{"compound": "SrAu2P", "space_group": "I-4m2", "system": "(100) surface, 8.7 Å film", "method": "r2SCAN meta-GGA", "ionisation energy [eV]": 3.68}
{"compound": "Ba3Ag4Sn2", "space_group": "C2/m", "system": "(001) surface, 9.3 Å film", "method": "DFT (PBEsol)", "surface energy per unit area [J/m^2]": 0.51}
{"compound": "2H delafossite CuAlO2", "system": "Li_Cu center, 1 in 8", "method": "r2SCAN meta-GGA", "substitution energy E_sub [eV]": -1.82}
{"compound": "Hf2 Zn1(100) surface", "space_group": "I4/mmm", "system": "11.2 Å film", "method": "r2SCAN meta-GGA", "mean nearest-neighbour (NN) spacing [Å]": 2.864, "z_max − z_min of the slab's atomic positions [Å]": 9.532, "separation of the closest pair of atoms [Å]": 2.831}
{"compound": "Hf1 I6 Ti1", "space_group": "P-31m", "method": "HSE06 hybrid DFT", "remark": "doubtful: the cells may differ in a second way, such as a distortion that only some of them made, so their differences needn't come from the stated change", "largest on-site spin moment [μ_B]": 0.711}
{"compound": "Al1 Hf9 In2", "space_group": "P4/mmm", "system": "neutral V_In center, 24-atom cell", "method": "r2SCAN meta-GGA", "density of states N(E) averaged over approximately E_F ± 0.4 eV [states/eV per atom]": 0.857}
{"compound": "Cd1 Hg3 S6 Zn2", "space_group": "P3m1", "method": "HSE06 hybrid DFT", "calculated maximum bandgap in the neighbourhood of the Fermi energy [eV]": 1.256, "calculated energy gap between occupied and unoccupied states [eV]": 1.256}
{"compound": "Fe1 La1 Si2(11-20) surface", "space_group": "R-3m", "system": "3.9 Å film", "method": "v2-sregTM", "density of states N(E) averaged over approximately E_F ± 0.2 eV [states/eV per atom]": 0.714, "spin polarization near the Fermi level [%]": -43.57, "largest on-site spin moment [μ_B]": 2.305}
{"compound": "Ag1 Al1 Co2(11-20) surface", "space_group": "P-6m2", "system": "6.7 Å film", "method": "r2SCAN meta-GGA", "mean nearest-neighbour (NN) spacing [Å]": 2.454, "z_max − z_min of the slab's atomic positions [Å]": 5.744, "separation of the closest pair of atoms [Å]": 2.318}
{"compound": "Ag1 Al1 Se2", "space_group": "Pna2_1", "expt.": "Ag1 Al1 Se2 (I-42d): band gap = 2.7 eV (powder, diffuse reflectance)", "method": "r2SCAN+SOC", "calculated E_gap [eV]": 1.87}
{"compound": "Br5 Cs1 Rb4(110) surface", "space_group": "I4/mmm", "system": "13.9 Å film", "method": "HSE06 hybrid DFT", "mean nearest-neighbour (NN) spacing [Å]": 3.469, "z_max − z_min of the slab's atomic positions [Å]": 10.99, "separation of the closest pair of atoms [Å]": 3.436}
{"compound": "Mg1 Pd4 Sn2 Y1(11-20) surface", "space_group": "R-3m", "system": "9.2 Å film", "method": "r2SCAN+D3(BJ)-ATM", "remark": "doubtful", "density of states N(E) averaged over approximately E_F ± 0.2 eV [states/eV per atom]": 0.466}
{"compound": "Ir1 Pt3", "space_group": "Pm-3m", "system": "neutral H_i center, 32-atom cell", "method": "DFT-LDA", "density of states N(E) averaged over approximately E_F ± 0.4 eV [states/eV per atom]": 1.382}
{"compound": "LiNbO3-type ZnSnO₃", "system": "substitutional Re impurity at the Sn site, 1-in-8 replacement", "method": "r2SCAN meta-GGA", "total spin magnetic moment of the cell [μ_B]": 3}
{"compound": "Mg2 Pd4 Sn3", "system": "(001) film, about 9 Å thick ({0001} on the underlying hexagonal axes), with Ga for the outermost Sn", "method": "optB88-vdW", "density of states N(E) averaged over approximately E_F ± 0.2 eV [states/eV per atom]": 0.466}
{"compound": "Ag1 Cu2 P1 S4", "space_group": "Pmn2_1", "system": "Au_Ag center, 1 in 4", "method": "HSE06 hybrid DFT", "remark": "doubtful: it includes the strain energy of another functional's geometry", "substitution energy E_sub [eV]": 0.75}